{"formula": "La3YRu4Pb4Si4", "sg": "Cm", "xc": "PET-OMat-S (machine-learned potential)", "compression modulus [GPa]": 87}
{"formula": "Ca2RuH6", "sg": "Fm-3m", "case": "(111)-oriented surface, 4.1 Å thick film", "xc": "r2SCAN+D3(BJ)-ATM", "surface energy per unit area [J m⁻²]": 0.7}
{"formula": "Cu14ZnIn", "sg": "P4/mmm", "xc": "r2SCAN+rVV10", "N(E) within ~0.4 eV of E_F [states/eV per atom]": 0.285}
{"formula": "trirutile WV2O6", "measured": "a = 4.621, c = 8.896 Å (diffraction)", "xc": "DFT (r2SCAN)", "cell length a [angstrom]": 4.621, "cell length c [angstrom]": 8.865}
{"formula": "NbWB", "sg": "Cmcm", "xc": "DFT-PBEsol", "cell volume per atom [A^3/atom]": 13}
{"formula": "Nb2MoVS8", "sg": "Imm2", "case": "phosphorus replacing sulfur (site 1 of 4), 1 of 16 replaced", "xc": "r2SCAN+D3(BJ)", "cell length a [angstrom]": 3.272, "b-axis length [angstrom]": 23.91, "cell length c [angstrom]": 5.671, "⟨d_NN⟩ (dopant site, 3-fold coordination) [angstrom]": 2.369, "ΔV/V (per-atom volumes) [%]": -0.444}
{"formula": "CoSi", "sg": "R-3m", "xc": "hybrid DFT (HSE06)", "net magnetization [μB per atom]": 0.5}
{"formula": "AgAl", "sg": "Fd-3m", "case": "indium replacing aluminum, 1 of 16 replaced", "xc": "rMS-RPBEl", "remark": "doubtful: it includes the strain energy of another functional's geometry", "substitutional energy [eV]": 0.4}
{"formula": "Ca3CuN2O", "sg": "P4/mmm", "xc": "DFT (r2SCAN)", "cell volume per atom [A^3/atom]": 15}
{"formula": "Zr7NbNi", "sg": "Fmm2", "xc": "PET-OMat-S (machine-learned potential)", "remark": "doubtful: it relaxed to a cell whose proportions differ from the given one's by over 8%", "highest Γ-point phonon frequency of the simulation cell [cm-1]": 189.4, "mixing energy relative to Zr8Ni and Nb8Ni in the I4/mmm structure [meV/atom]": 38.78}
{"formula": "Ba2SrV2O8", "sg": "R-3m", "case": "neutral O vacancy (2-fold site), 26-atom cell, from the pure elements", "xc": "DFT-PBEsol", "remark": "doubtful: the cell's symmetry or starting geometry may have kept it from a lower structure", "formation energy E_f [eV]": 5.3}
{"formula": "1T-ZrTe2", "sg": "P-3m1", "case": "strontium replacing zirconium, 1 of 9 replaced", "xc": "LDA (VWN)", "remark": "doubtful", "N(E) within ~0.4 eV of E_F [states/eV per atom]": 0.334}
{"formula": "Ni6Ag2SnPb11", "sg": "Pm", "xc": "hybrid DFT (HSE06)", "N(E) within ~0.4 eV of E_F [states/eV per atom]": 0.391}
{"formula": "CoGe", "sg": "Pnma", "case": "(100)-oriented surface, 10.7 Å thick film", "xc": "DFT (r2SCAN)", "work function φ [eV]": 4.8}
{"formula": "rock salt ErS", "xc": "DFT (r2SCAN)", "remark": "not the ground state; doubtful: it includes the strain energy of another functional's geometry", "heat of formation [eV per atom]": -2.3}
{"formula": "MgTaPt2", "case": "slab cut parallel to the (110) plane, around 12 angstroms thick, outermost magnesium swapped out for zinc", "xc": "DFT (r2SCAN)", "N(E) within ~0.2 eV of E_F [states/eV per atom]": 0.558}
{"formula": "K3SeO4F", "sg": "I4/mcm", "case": "chlorine replacing fluorine, 1 of 4 replaced", "xc": "DFT-PBEsol", "remark": "doubtful: this method may have relaxed the cell to another structure than the given one", "substitutional energy [eV]": 1.5}
{"formula": "Ag2IrF6", "sg": "P-31m", "case": "neutral oxygen interstitial, relative to the pure elements, supercell of 27 atoms", "xc": "DFT (r2SCAN)", "remark": "doubtful", "formation energy E_f [eV]": -0.2}
{"formula": "LiSnBr3", "sg": "P21/m", "case": "(010)-oriented surface, 6.5 Å thick film", "xc": "hybrid DFT (HSE06)", "ionisation energy [eV]": 6.5}
{"formula": "Ca2HfO4", "sg": "Pbam", "case": "Bi substituting for Hf, 1 in 4", "xc": "OFR2", "remark": "doubtful: it includes the strain energy of another functional's geometry", "substitutional energy [eV]": 8.2}
{"formula": "Ag4SiGeSe2Te4", "sg": "Cm", "xc": "PET-OMAD-S (machine-learned potential)", "heat of formation [eV per atom]": -0.1}
{"formula": "PtTeSe4", "case": "neutral selenium vacancy defect (next to 2 Pt and 1 Te) in a sheet, relative to the pure elements, supercell of 36 atoms", "xc": "SG4", "remark": "doubtful: it includes the strain energy of another functional's geometry", "formation energy E_f [eV]": 1.3}
{"formula": "Ti2Pd9Al", "sg": "P4/mmm", "xc": "mBEEF", "N(E) within ~0.4 eV of E_F [states/eV per atom]": 0.474}
{"formula": "Cs2Ba3Cu2Sb2S10", "sg": "P-1", "case": "bromine replacing sulfur (site 1 of 5), 1 of 20 replaced", "xc": "DFT (r2SCAN)", "calculated maximum bandgap in the neighbourhood of the Fermi energy [eV]": 0.675, "calculated occupied-unoccupied gap [eV]": 0.675}
{"formula": "YFeGe2", "sg": "R-3m", "xc": "hybrid DFT (HSE06)", "remark": "not the ground state", "net magnetization [μB per atom]": 0.5}
{"formula": "La3CoGa3Ge2", "sg": "P-62m", "case": "(10-10)-oriented surface, 18.6 Å thick film", "xc": "DFT-PBEsol", "surface energy per unit area [J m⁻²]": 1.0}
{"formula": "LaYCd6", "sg": "P4/mmm", "xc": "DFT (r2SCAN)", "N(E) within ~0.4 eV of E_F [states/eV per atom]": 0.346, "Voigt–Reuss–Hill shear modulus [GPa]": 23.06, "E_Hill [GPa]": 61.44, "elastic tensor component C11 [GPa]": 97.98, "elastic tensor component C12 [GPa]": 33.99, "elastic tensor component C13 [GPa]": 51.72}
{"formula": "Ta2O5", "sg": "Cmmm", "case": "magnesium replacing tantalum, 1 of 8 replaced", "measured": "undoped Ta2O5 (phase not stated): band gap 4.0 eV (approximate)", "xc": "DD-RSH-CAM", "remark": "doubtful", "calculated maximum bandgap in the neighbourhood of the Fermi energy [eV]": 1.780}
{"formula": "RbNiBr3", "sg": "P63/mmc", "xc": "HISS", "remark": "not the ground state", "calculated band gap [eV]": 4.0}
{"formula": "HfTi2VO8", "sg": "Immm", "case": "(001)-oriented surface, 9.9 Å thick film", "xc": "HISS", "ionisation energy [eV]": 8.5}
{"formula": "Sc3Pd7", "sg": "C2/m", "case": "(100)-oriented surface, 7.0 Å thick film", "xc": "hybrid DFT (HSE06)", "work function φ [eV]": 3.7}
{"formula": "Ta2CuAl5", "sg": "P4/mmm", "case": "neutral Cu-on-Ta antisite (next to 8 Al and 4 Cu), 32-atom cell", "xc": "MS1", "N(E) within ~0.4 eV of E_F [states/eV per atom]": 0.397}